Simulation summary

LiBeH2(BH4) (C2); HSE06; computed direct gap E_g^dir 6.33 eV
zinc cyanamide (I-4m2); HSE06; computed direct gap E_g^dir 4.92 eV; ρ 3.29 g/cm^3; energy relative to the most stable decomposition products 5 meV atom⁻¹
NaSnI3 (R3c); HSE06; computed direct gap E_g^dir 1.93 eV
MgGeAs2 (I-42d); HSE06; computed direct gap E_g^dir 1.57 eV
KLi2Sb (Pmmn); HSE06; computed direct gap E_g^dir 1.48 eV; ρ 2.64 g/cm^3; energy relative to the most stable decomposition products -14 meV atom⁻¹
bismuth bromide (Cmcm); HSE06; computed direct gap E_g^dir 2.01 eV
yttrium niobate (I4_1/amd); HSE06; computed direct gap E_g^dir 5.69 eV [observed: YNbO4 (C2/c): optical gap = 4.3 eV (luminescence excitation spectrum)]
Rb3SbTe4 (I-43m); HSE06; computed direct gap E_g^dir 1.26 eV
HgGeTeO6 (P312); HSE06; computed direct gap E_g^dir 3.19 eV
LaAgF4 (P2_1/m); HSE06; computed direct gap E_g^dir 4.73 eV
GaBAs2 (I-42d); HSE06; computed direct gap E_g^dir 1.63 eV
potassium fluoroselenite (P2_1/m); HSE06; computed direct gap E_g^dir 4.90 eV
TlCuHfTe3 (Cmcm); HSE06; computed direct gap E_g^dir 0.48 eV
Y2ZnO4 (I4/mmm); r2SCAN; computed direct gap E_g^dir 1.96 eV
Cd2HfCl6 (P-1); HSE06+D3; computed direct gap E_g^dir 2.71 eV; ρ 4.50 g/cm^3
Na2PtI6 (Fm-3m); HSE06; computed direct gap E_g^dir 1.00 eV
CsLuSn2O6 (P63/mcm); HSE06; computed direct gap E_g^dir 4.59 eV
copper(I) borate (R32); HSE06; computed direct gap E_g^dir 1.20 eV; ρ 4.93 g/cm^3
Rb2PbSnH2 (R3m); r2SCAN; computed direct gap E_g^dir 0.39 eV
BaCdSiTe4 (I-4); r²SCAN+rVV10; computed direct gap E_g^dir 0.73 eV
LuCd2InS4 (P-3m1); HSE06; computed direct gap E_g^dir 2.02 eV; ρ 5.26 g/cm^3; energy relative to the most stable decomposition products 72 meV atom⁻¹
SrMgSi (Pnma); HSE06; computed direct gap E_g^dir 0.40 eV
LiNpSiO5 (Cc); r2SCAN; computed direct gap E_g^dir 0.98 eV
RbY(TeO3)2 (P2_1/c); HSE06; computed direct gap E_g^dir 4.75 eV
zinc phosphorus triselenide (R-3); HSE06+D3; computed direct gap E_g^dir 2.63 eV; ρ 5.13 g/cm^3; energy relative to the most stable decomposition products -33 meV atom⁻¹
H2O2 (P41212); HSE06; computed direct gap E_g^dir 7.32 eV; ρ 1.60 g/cm^3; energy relative to the most stable decomposition products 289 meV atom⁻¹ [observed: density = 1.71 g/cm³ (solid)]
SrSiN2 (Cmce); r2SCAN; computed direct gap E_g^dir 3.22 eV [observed: SrSiN2 (P21/c): optical gap = 4.2 eV (roughly, at an unstated temperature)]
NaScAs2O7 (C2); HSE06; computed direct gap E_g^dir 5.93 eV
zinc telluride (P6_422); HSE06; computed direct gap E_g^dir 1.33 eV [observed: ZnTe (F-43m): band gap = 2.26 eV (298 K)]
rock-salt silver bromide; r2SCAN; computed direct gap E_g^dir 3.19 eV [observed: AgBr (phase not stated): smallest direct gap = 4.44 eV (4.2 K, exciton peak plus binding energy, optical absorption)]
CaMg3Ni2H8 (C2/c); HSE06; computed direct gap E_g^dir 2.08 eV
Ca2C3 (C2/m); HSE06; computed direct gap E_g^dir 2.00 eV